## CoCuSn2 (P-6m2), -2% uniaxial strain along [11-20]
PET-MAD-S 1.6 (machine-learned potential) results
volume: 17.5 Å³/atom

## ordered PbZr0.5Ti0.5O3 (R3m)
PBE+U results
theoretical smallest direct gap: 2.893 eV

## CsBiSeTe (Pmm2)
HSEsol results
theoretical smallest direct gap: 1.051 eV

## PbGeH8 (Amm2)
DFT (LDA) results
density of states within about 0.2 eV of the Fermi level: 0.157 states/eV per atom

## Pb3Se2Te (C2/m), (001) biaxial strain, ε_∥ = +2%, ε_⊥ = 0
GFN1-xTB (tight binding) results
energy relative to the unstrained cell: 13.92 meV/atom
mean in-plane stress, positive in tension: 3.918 GPa

## HfZr3N4 (Cmmm), +3.38% shear strain between [100] and [001]
MS2 results
density of states within about 0.2 eV of the Fermi level: 0.330 states/eV per atom

## Fe2Cs3F9 (P6_3/mmc)
PBE+U results
magnetic moment: 0.71 μB/atom

## In3Mg (I4/mmm)
DFT-PBEsol results
density of states within about 0.2 eV of the Fermi level: 0.436 states/eV per atom
mean Fermi velocity: 12.15 10⁵ m/s

## rock-salt germanium(II) sulfide (Fm-3m)
DFT-PBEsol results
volume: 19.0 Å³/atom
experiment: GeS (Pnma): volume = 20.48 Å³/atom (diffraction)

## YTaFe4 (P-6m2), no spin
DFT (LDA) results
remark: doubtful: it includes the strain energy of another functional's geometry
energy relative to the ferromagnetic start: -28.66 meV per Fe atom

## FeZn2O6, free-standing 2D crystal
vdW-DF-cx results
remark: doubtful
work function: 8.27 eV

## BaCaHf2O6 (P4/mmm)
DFT-PBEsol results
lowest optical phonon at the zone centre (negative if imaginary): -139.5 cm⁻¹

## Nb2SrBa3O9 (P6_3/mmc)
DFT-PBE results
volume: 17.0 Å³/atom
experiment: volume = 16.33 Å³/atom (diffraction)

## Al2GaAs3 (Imm2)
GFN1-xTB (tight binding) results
volume: 22.4 Å³/atom

## TaVO5 (Pmn21)
DFT-PBEsol results
volume: 12.9 Å³/atom
experiment: TaVO5 (Pnma): volume = 16.19 Å³/atom (diffraction)

## GaAlP2 (Cm)
PBEsol+D3(BJ) results
hole mass (harmonic mean over directions): 0.339 m_e